First-principles data

CoPt2Ni3(010) (Cm), 7.9 Å thick
functional: r2SCAN+rVV10
average DOS within approximately ±0.2 eV of the Fermi level: 0.807 states/eV per atom
spin polarization near E_F: -67.54 %
largest local magnetic moment (spin contribution): 2.205 μ_B

ZrNi3Ge2Si2 (Pm), neutral Ge vacancy defect (10-fold site), vs. pure elements, 32 atoms/cell
functional: SevenNet-l3i5 (machine-learned potential)
remark: doubtful: it relaxed to a cell whose proportions differ from the given one's by over 8%
E_f: 0.56 eV

Au3Sn2Bi (P21/m), (010) surface, 8.4 Å film
functional: DFT-r2SCAN
surface energy γ: 0.54 J/m²

Y5AgZn2 (Fmmm), Al substituting for Zn, 1 in 8
functional: DFT-r2SCAN
cell length a: 10.58 Å
cell length b: 10.38 Å
cell length c: 15.23 Å
average distance from the dopant atom to the nearest neighboring atom: 2.562 Å
volume change per atom: 0.447 %

Ru4GeSi3 (P4/mmm), (110) surface, 10.4 Å film
functional: DFT-PBEsol
work function Φ: 4.94 eV

ZrRuIrAl(110) (F-43m), 4.4 Å thick
functional: DFT (LDA)
work function Φ: 4.49 eV

Li2TiN2(11-20) (P-3m1), 7.6 Å thick
functional: GAM
conduction band minimum below the vacuum level: 2.68 eV

Ru5Ni2(11-20) (R-3m), 5.3 Å thick
functional: HSE03
computed VBM–CBM gap: 0.00 eV

MgY3N (Pm-3m), neutral Mg-on-Y antisite, 40-atom cell, from the pure elements
functional: PET-OMat-S (machine-learned potential)
E_f: 0.85 eV

LaYBiTe (R3m), P on the Te site, site fraction 1/7
functional: rMS-RPBEl
average DOS within approximately ±0.4 eV of the Fermi level: 0.411 states/eV per atom

NbWIr6 (P-6m2), neutral Ir vacancy defect (site 1 of 2), vs. pure elements, 24 atoms/cell
functional: SG4
remark: doubtful: it includes the strain energy of another functional's geometry
E_f: 3.28 eV

Mg2NH (Fd-3m)
functional: DFT-r2SCAN
threshold energy for strong absorption (10 per micrometer): 3.458 eV
reflectivity R(λ = 589 nm): 17.06 %
589 nm refractive index: 2.404
extinction coefficient at 589 nm: 0.085
193 nm refractive index: 1.852
extinction coefficient at 193 nm: 1.485

ScAu5 (P-62m)
functional: MS-B86bl
average DOS within approximately ±0.4 eV of the Fermi level: 0.485 states/eV per atom

TiCoAl5 (P4/mmm)
functional: DFT-PBEsol
average volume per atom: 15.0 Å³/atom

MgZn2S3 (Imm2)
functional: WC
computed VBM–CBM gap: 2.30 eV

NbAu2 (P6/mmm), Bi on the Nb site, site fraction 1/9
functional: HISS
average DOS within approximately ±0.4 eV of the Fermi level: 0.363 states/eV per atom

La2CuSbS5 (Ima2)
functional: DFT (LDA)
computed max. energy gap near E_F: 1.385 eV
computed gap between the highest occupied and lowest unoccupied levels: 1.385 eV
expt.: band gap 2.06 eV

MnPS3 (C2/m), Co on the Mn site, site fraction 1/6
functional: rev-vdW-DF2
total spin moment per cell: 2 μ_B
largest local magnetic moment (spin contribution): 4.136 μ_B

SrAlNbO5 (C2/c), Sn substituting for Nb, 1 in 4
functional: DFT-HSE06
remark: doubtful: the run may have ended in a false, metastable or unconverged electronic or spin state
computed max. energy gap near E_F: 4.414 eV
computed gap between the highest occupied and lowest unoccupied levels: 0.000 eV
largest local magnetic moment (spin contribution): 0.168 μ_B

Si-I
functional: DFT-HSE06
computed max. energy gap near E_F: 1.165 eV
computed gap between the highest occupied and lowest unoccupied levels: 1.165 eV
expt.: band gap 1.09 eV (300 K, thermal gap)

Cu3Nb2O8 (P-1)
functional: DFT-HSE06
remark: not the ground state; doubtful
computed max. energy gap near E_F: 2.868 eV
expt.: Cu3Nb2O8 (P-1): band gap 2.5 eV (film, 145 nm, 295 K, UV-vis absorption edge)

InNiBi (F-43m)
functional: optPBE-vdW
computed VBM–CBM gap: 0.00 eV

TiIrRhIn (I-4m2), Mg on the In site, site fraction 1/8
functional: SCAN+rVV10
remark: doubtful: it includes the strain energy of another functional's geometry
substitution energy E_sub: -0.47 eV

Ca3Al2P4 (C2/c), Ga on the Al site, site fraction 1/8
functional: SevenNet-l3i5 (machine-learned potential)
substitution energy E_sub: 0.63 eV

InRhO3 perovskite(100), 10.8 Å thick
functional: DFT-r2SCAN
conduction band minimum below the vacuum level: 4.62 eV

MoGaO4(110) (I41md), 6.9 Å thick
functional: DFT-HSE06
largest local magnetic moment (spin contribution): 0.787 μ_B

TiCoAl (I4mm), Nb on the Ti site, site fraction 1/9
functional: DFT-PBEsol
substitution energy E_sub: 0.33 eV

ScBiO3 (P21/c), (001) surface, 7.5 Å film
functional: DFT-HSE06
computed lowest direct bandgap: 4.638 eV

SrPdSb(11-20) (P-6m2), 4.5 Å thick
functional: DFT-PBEsol
average DOS within approximately ±0.2 eV of the Fermi level: 0.955 states/eV per atom

Pt5Ni2Si (Pbam)
functional: PBEsol+DMFT
maximum long-time d-shell magnetic moment in the paramagnetic phase: 0.408 μ_B
max. instantaneous d moment: 1.052 μ_B

VInF3(110) (C2/m), 11.1 Å thick
functional: r2SCAN+D3(BJ)-ATM
remark: doubtful: it includes the strain energy of another functional's geometry
surface energy γ: 0.43 J/m²

fcc Pt
functional: PBEsol+SOC
average DOS within approximately ±0.4 eV of the Fermi level: 1.442 states/eV per atom